PBE gives ordered Ge0.25Si0.75O2 (C2/m, No. 12) (+2.25% biaxial strain in the (010) plane) a cell volume per atom of 8.7 Å³/atom. PBEsol predicts that ZrNb7 (P2/m, No. 10) (-2.25% biaxial strain in the (100) plane) has a cell volume per atom of 17.7 Å³/atom. PBE gives Fe3Co2Mn (P4/mmm, No. 123) (-1% biaxial strain in the (001) plane) a cell volume per atom of 11.3 Å³/atom. PET-MAD-S 1.6 (machine-learned potential) predicts that YAlN2 (R-3m, No. 166) has a cell volume per atom of 11.4 Å³/atom. GFN1-xTB (tight binding) predicts that ordered Sn0.5Ge0.125Si0.375 (R3m, No. 160) (+0.5% biaxial strain in the (0001) plane) has a cell volume per atom of 28.0 Å³/atom. SevenNet-0 (machine-learned potential) predicts that SnO2 (P42/nmc, No. 137) has a cell volume per atom of 12.0 Å³/atom. Experiment gives SnO2 (P42/mnm) a volume of 11.91 Å³/atom (diffraction). LDA gives ZrMo2N3 (P6322, No. 182) (-2.4% biaxial strain in the (11-20) plane) a cell volume per atom of 10.1 Å³/atom. PET-OMAD-S (machine-learned potential) gives TlBi (Pm-3m) a cell volume per atom of 29.4 Å³/atom. PET-OMat-S (machine-learned potential) predicts that Pb2HfTiO6 (P4mm, No. 99) (at 5 GPa) has a cell volume per atom of 13.2 Å³/atom. PBEsol predicts that AgInCuSn (Pmn21, No. 31) has a cell volume per atom of 19.9 Å³/atom. PBEsol gives Zr3Ge3N8 (R3, No. 146) a cell volume per atom of 12.5 Å³/atom. r2SCAN gives ordered Ta0.5Nb0.5As (Imm2, No. 44) (-1% biaxial strain in the (001) plane) a cell volume per atom of 17.3 Å³/atom. PBE+D3(BJ) gives Mo3ReS7Se (P3m1, No. 156) (-1% biaxial strain in the (0001) plane) a cell volume per atom of 17.2 Å³/atom. r2SCAN predicts that hcp Cu (P63/mmc, No. 194) has a cell volume per atom of 11.5 Å³/atom. As measured, Cu (Fm-3m) has a volume of 11.81 Å³/atom (diffraction). PET-OMAD-S (machine-learned potential) gives HfSiC2 (R3m, No. 160) a cell volume per atom of 13.0 Å³/atom. r2SCAN gives zinc-blende CoN (-2.4% uniaxial strain along [111]) a cell volume per atom of 9.3 Å³/atom. PBE+D3(BJ) predicts that BiSb3Se4Te2 (Pm, No. 6) (+3% biaxial strain in the (001) plane) has a cell volume per atom of 29.1 Å³/atom. LDA gives bcc Co a cell volume per atom of 10.2 Å³/atom. Experiment gives Co (Fm-3m) a volume of 11.17 Å³/atom (diffraction). PBE+D3(BJ) gives Cs3TlCl6 (Fm-3m, No. 225) a cell volume per atom of 39.4 Å³/atom. MACE-MPA-0 (machine-learned potential) predicts that orthorhombic RuB2 (+2.4% biaxial strain in the (001) plane) has a cell volume per atom of 9.2 Å³/atom. When unstrained RuB2 (Pmmn) is measured, the volume is 8.97 Å³/atom (diffraction). PBE gives NiPdRh4S8 (F-43m, No. 216) (+2.4% biaxial strain in the (001) plane) a cell volume per atom of 17.3 Å³/atom. PBE predicts that BaSr2MgGe2O8 (P-3m1, No. 164) (-1.5% biaxial strain in the (0001) plane) has a cell volume per atom of 14.0 Å³/atom. rigid-ion Morse (force field) gives NiO (P63/mmc) a cell volume per atom of 11.0 Å³/atom. Experiment gives NiO (Fm-3m) a volume of 9.08 Å³/atom (diffraction). optB88-vdW predicts that PdPt2Ni3Si6 (P4mm, No. 99) has a cell volume per atom of 13.6 Å³/atom. PBE predicts that Si (Pm-3m, No. 221) has a cell volume per atom of 16.3 Å³/atom. As measured, Si (Fd-3m) has a volume of 20.02 Å³/atom (diffraction). PBEsol gives NaLiNb2O6 (R3, No. 146) (-3.6% biaxial strain in the (0001) plane) a cell volume per atom of 10.8 Å³/atom. rigid-ion Morse (force field) gives Sn2SiGeO8 (Pmmm) a cell volume per atom of 10.4 Å³/atom. PET-OMAD-S (machine-learned potential) predicts that Cd4SSeTe2 (P3m1, No. 156) has a cell volume per atom of 30.2 Å³/atom. PET-OMAD-S (machine-learned potential) gives CoAuSi4 (R-3m) a cell volume per atom of 14.8 Å³/atom. PBEsol gives Mn2PtPd5 (P4/mmm, No. 123) a cell volume per atom of 14.3 Å³/atom. PBE predicts that RbScO2 (P63/mmc) (-4.5% biaxial strain in the (0001) plane) has a cell volume per atom of 13.9 Å³/atom. When unstrained RbScO2 (P63/mmc) is measured, the volume is 14.63 Å³/atom (diffraction). PET-OMat-S (machine-learned potential) gives Cu2GeTe3 (Imm2, No. 44) (+1% biaxial strain in the (100) plane) a cell volume per atom of 27.8 Å³/atom.